- TaGeSi (Fdd2), +1.5% strain applied along the [100] axis: r²SCAN lattice constant a 4.939 Å, lattice constant b 8.673 Å, lattice constant c 8.702 Å, density 10.04 g/cm³, mean distance to the nearest neighbour 2.570 Å, shortest distance from Si to its first shell of neighbours 2.539 Å
- half-Heusler LuNiBi (F-43m), -0.5% biaxial strain in the (001) plane: GGA-PBE computed band gap 0.00 eV
- SnPtS2Se2, atomically thin sheet, ΔL/L0 = +2% along the in-plane direction orthogonal to a shortest lattice vector, other dimensions clamped: DFT-LDA (remark: doubtful) ionization potential 5.64 eV
- CsRbFCl (P4mm), +1.5% uniaxial strain along [110], other dimensions held: GGA-PBE mean distance to the nearest neighbour 2.946 Å, shortest distance from Rb to its first shell of neighbours 2.698 Å, longest distance from Rb to its first shell of neighbours 2.698 Å
- ScIn3N4 (Cm), +2.4% biaxial strain in the (001) plane: GGA-PBE computed band gap 0.67 eV
- spinel Y2CdS4 (Fd-3m): GGA-PBEsol computed smallest direct gap 0.975 eV
- anti-Ruddlesden-Popper Ca4Sb2O (I4/mmm), under biaxial strain of +1.6% in the (001) plane: PBE+D3(BJ) volume 25.6 Å³/atom [experimental value: unstrained Ca4Sb2O (I4/mmm): volume = 25.53 Å³/atom (diffraction)]
- Ga4Te3Se (P3m1), +1% uniaxial strain along [0001]: PBE+D3(BJ) computed band gap 0.34 eV
- RuCo2Ni3Si3 (Amm2): GGA-PBEsol density of states within about 0.2 eV of the Fermi level 0.724 states/eV per atom
- BaSrBi2Sb2 (Cm): PET-OMAD-S (machine-learned potential) lowest optical phonon at the zone centre (negative if imaginary) 33.87 cm⁻¹
- Mn2PCl (Cm): GGA-PBEsol lattice constant a 5.105 Å, lattice constant b 2.957 Å, lattice constant c 7.626 Å, density 5.087 g/cm³, mean distance to the nearest neighbour 2.238 Å, β of the conventional cell 90.94 °
- ScBCO, atomically thin sheet: HSE03 (remark: doubtful) ionization potential 4.83 eV